Calculated properties

crystal, space group, case, observed, method, remark, result
Cd3Ga5, #25, -, -, GGA-PBEsol, -, density 7.403 g/cm³; mean distance to the nearest neighbour 2.955 Å; lattice constant a 2.999 Å; lattice constant b 9.908 Å; lattice constant c 5.177 Å; mean distance from the Ga site to its 12 nearest neighbours 3.001 Å
NiTa2, #225, -, -, GGA-PBEsol, -, density 13.73 g/cm³; mean distance to the nearest neighbour 2.547 Å; lattice constant a 5.881 Å; mean distance from the Ta site to its 4 nearest neighbours 2.547 Å
ordered PtS1.5Se0.5, #156, -, -, rVV10, -, density 7.913 g/cm³; mean distance to the nearest neighbour 2.463 Å; lattice constant a 3.672 Å; lattice constant c 10.16 Å; mean distance from the Pt site to its 6 nearest neighbours 2.469 Å
TaSbO5, I4mm, -, -, GGA-PBEsol, -, density 4.917 g/cm³; mean distance to the nearest neighbour 1.898 Å; lattice constant a 5.287 Å; lattice constant c 9.249 Å; mean distance from the Sb site to its 5 nearest neighbours 1.918 Å
IrCo2Si6, P-3m1, -, -, DFT-LDA, -, density 6.744 g/cm³; mean distance to the nearest neighbour 2.276 Å; lattice constant a 3.790 Å; lattice constant c 9.471 Å; mean distance from the Ir site to its 8 nearest neighbours 2.430 Å
rock-salt BaS, -, -2% uniaxial strain along [001], "unstrained BaS (cubic, Fm-3m): density = 4.25 g/cm³ (298 K)", GGA-PBEsol, -, density 4.473 g/cm³; mean distance to the nearest neighbour 3.108 Å; shortest distance from S to its first shell of neighbours 3.108 Å; longest distance from S to its first shell of neighbours 3.181 Å; mean transverse strain 0.297 %
RuV3O6, #160, -, -, GGA-PBE, -, density 2.839 g/cm³; mean distance to the nearest neighbour 1.758 Å; lattice constant a 6.076 Å; lattice constant c 19.20 Å
HfMoTiO6, #44, -, -, GGA-PBE, -, density 7.569 g/cm³; mean distance to the nearest neighbour 2.121 Å; lattice constant a 3.513 Å; lattice constant b 4.965 Å; lattice constant c 10.52 Å; mean distance from the Mo site to its 8 nearest neighbours 2.141 Å
VSe2, #164, -, a = 3.352 Å, PBE+D3(BJ), not the ground state, density 6.149 g/cm³; mean distance to the nearest neighbour 2.471 Å; lattice constant a 3.300 Å; lattice constant c 5.981 Å; mean distance from the V site to its 6 nearest neighbours 2.471 Å
rock-salt TiN, -, -0.5% uniaxial strain along [110], "unstrained TiN (face-centred cubic, Fm-3m): density = 5.43 g/cm³", GGA-PBEsol, -, density 5.543 g/cm³; mean distance to the nearest neighbour 2.099 Å; shortest distance from N to its first shell of neighbours 2.099 Å; longest distance from N to its first shell of neighbours 2.104 Å; mean transverse strain 0.126 %
WReSe2Te2, P-6m2, -, -, PBE+D3(BJ), -, density 9.735 g/cm³; mean distance to the nearest neighbour 2.619 Å; lattice constant a 3.453 Å; lattice constant c 12.94 Å; mean distance from the Re site to its 6 nearest neighbours 2.521 Å
ordered AlP0.25As0.75, #121, -, -, GGA-PBE, -, density 3.311 g/cm³; mean distance to the nearest neighbour 2.428 Å; lattice constant a 5.672 Å; lattice constant c 11.34 Å; mean distance from the Al site to its 4 nearest neighbours 2.456 Å
D03 Fe3Ga, Fm-3m, -, a = 5.812 Å, GGA-PBE, -, density 8.252 g/cm³; mean distance to the nearest neighbour 2.494 Å; lattice constant a 5.759 Å; mean distance from the Ga site to its 8 nearest neighbours 2.494 Å
ordered Sc0.25In0.25Al0.5N, #156, -, -, DFT-LDA, -, density 4.536 g/cm³; mean distance to the nearest neighbour 1.950 Å; lattice constant a 3.285 Å; lattice constant c 21.14 Å; mean distance from the In site to its 4 nearest neighbours 2.096 Å
BiScO3, Pm-3m, -, -, GGA-PBEsol, -, density 7.673 g/cm³; mean distance to the nearest neighbour 2.181 Å; lattice constant a 4.028 Å; shortest distance from Bi to another atom 2.848 Å
CoPb, #221, -, -, GGA-PBEsol, -, density 12.95 g/cm³; mean distance to the nearest neighbour 2.809 Å; lattice constant a 3.244 Å; mean distance from the Pb site to its 8 nearest neighbours 2.809 Å